Computed values

crystal & space group & theory & volume [Å^3/atom] & experiment \\
\hline
Hf$_2$PON & P3m1 & r²SCAN & 14.1 & - \\
Sc3Mg2Hf2Al13 & P4/mmm & r²SCAN & 17.5 & - \\
Ca$_2$ZnBr$_6$ & P$\bar{3}$1m & vdW-DF3-opt2 & 29.6 & - \\
ZnWO$_4$ & I$\bar{4}$ & rev-vdW-DF2 & 24.3 & ZnWO4 (P2/c): volume = 11.07 Å³/atom (293 K, diffraction) \\